potassium metaphosphate (space group Pbcm, no. 57); r2SCAN+rVV10; mean atomic volume: 13.5 Å³ per atom; vs expt.: KPO3 (Pnma): volume = 17.11 Å³/atom (diffraction)
PtMnO₄ (space group Fdd2, no. 43); BEEF-vdW; mean atomic volume: 10.4 Å³ per atom
indium vanadate (space group I4₁/a, no. 88); r2SCAN meta-GGA; mean atomic volume: 10.9 Å³ per atom; vs expt.: InVO4 (Cmcm): volume = 13.53 Å³/atom (diffraction)
SnCo₃Si (space group R3̄m, no. 166); r2SCAN meta-GGA; mean atomic volume: 14.0 Å³ per atom
V₂OCl₄ (space group P4₂/m, no. 84); r2SCAN+U+rVV10; mean atomic volume: 20.0 Å³ per atom
MoMn3Al2Ge2 (space group P-4m2); r2SCAN meta-GGA; mean atomic volume: 14.2 Å³ per atom
Sc₂FeCuO₆ (space group Amm2, no. 38); r2SCAN+U; mean atomic volume: 11.0 Å³ per atom
Li6O2(O2) (space group P3m1); r2SCAN meta-GGA; mean atomic volume: 8.3 Å³ per atom